D03 Fe3Si (-4.5% uniaxial strain parallel to [111]) was studied in HSE06 hybrid DFT (remark: doubtful), where its volume per atom equals 11.8 Å3/atom. When unstrained Fe3Si (Fm-3m) is measured, the volume is 11.24 Å³/atom (diffraction).